FeMn₂S₄ (space group Cm), neutral iron vacancy defect (Vac_Fe), 28-site supercell, all Δμ = 0 relative to the elemental phases by LDA (remark: doubtful: it includes the strain energy of another functional's geometry) -> E_f 1.82 eV
HfZr₂TiS₈ (space group Pm), two-dimensional (2D) nanosheet, 1-layer slab by HISS -> calculated lowest direct band-gap energy E_dir 1.986 eV, hole eff. mass (directional harmonic avg.) 0.259 m₀
MoFe₂Pt₃ (space group P4/mmm) by GGA-PBEsol (remark: without LO-TO splitting) -> highest optical phonon frequency at Γ 258 cm-1
Rb2NiSb2 (space group Cmcm), (100) surface, 7.3 Å film by r²SCAN -> surface energy γ 0.19 J/m^2
Cs2CrF6, (110) film, about 13 Å thick, with H for the outermost F by r²SCAN -> largest local magnetic moment (spin contribution) 1.844 μB
CuCdHgGaSe4 (space group C2) by SCAN0 (remark: doubtful: it includes the strain energy of another functional's geometry) -> formation energy referenced to the I4̄2m phases of CuHg₂GaSe₄ and CuCd₂GaSe₄ -0.270 meV per atom
CsScCdCl₆ (space group P312), neutral cadmium self-interstitial (Cdᵢ), 27 atoms/cell by HSE06 -> maximum host-atom displacement 0.278 Å
Li₂Nb₂Se₃S (space group P3m1), tungsten substitutional on niobium (W_Nb) (next to 3 S and 3 Se), 1/8 substitution by r²SCAN -> lattice constant a 3.475 Å, c-axis lattice parameter 13.44 Å, average distance from the impurity site to the 6 nearest atoms 2.532 Å, per-atom volume change ΔV/V0 -0.282 %
vysotskite (PdS) (space group P42/m), Mg substituting for Pd (site 2 of 3), 1 in 16 by HSE06 -> calculated largest energy gap near the Fermi level 1.026 eV, calculated ε(lowest unoccupied) − ε(highest occupied) 1.026 eV; vs experiment: PdS (P42/m): band gap = 1.6 eV (approximate, n-type)
GaGeSe (space group C2/m) by r2SCAN+D3(BJ) -> lattice constant a 6.687 Å, unit cell dimension b 3.867 Å, c-axis lattice parameter 11.39 Å, density 5.090 g/cm^3, avg. NN distance rNN 2.432 Å, mean Ga–neighbor distance (4 nearest neighbors) 2.468 Å
Pd₂CuIn (space group P3m1), lithium substitutional on palladium (Li_Pd) (next to 3 In and 9 Pd), dopant: Li, 25% by r²SCAN -> lattice constant a 2.949 Å, c-axis lattice parameter 8.543 Å, average distance from the impurity site to the 12 nearest atoms 2.882 Å, per-atom volume change ΔV/V0 1.258 %
BaRh₂Si₂ (space group P2₁/c) by r²SCAN -> lattice constant a 7.922 Å, unit cell dimension b 6.718 Å, c-axis lattice parameter 7.685 Å, density 6.487 g/cm^3, avg. NN distance rNN 2.511 Å, β (conventional cell) 91.36 °; vs experiment: a = 7.926, b = 6.645, c = 7.679 Å (single crystal, single-crystal diffraction, on the paper's own axes)
TiVAl₂ (space group P4/mmm), neutral vanadium vacancy defect (Va_V), 36 atoms/cell by rev-vdW-DF2 -> D(E) averaged from about 0.4 eV below to about 0.4 eV above EF 0.798 states/eV per atom
K₂H₆PbO₆ (space group R3̄), indium substitutional on lead (In_Pb), 1/4 substitution by LDA -> M_tot per cell 0.999 μB, largest local magnetic moment (spin contribution) 0.107 μB
AgCu₂(110) (space group I4/mmm), slab thickness = 7.7 Å by mBEEF -> electron work function 4.34 eV
TiTa (space group P4/nmm) by r2SCAN+SOC -> V/N 17.6 Å3/atom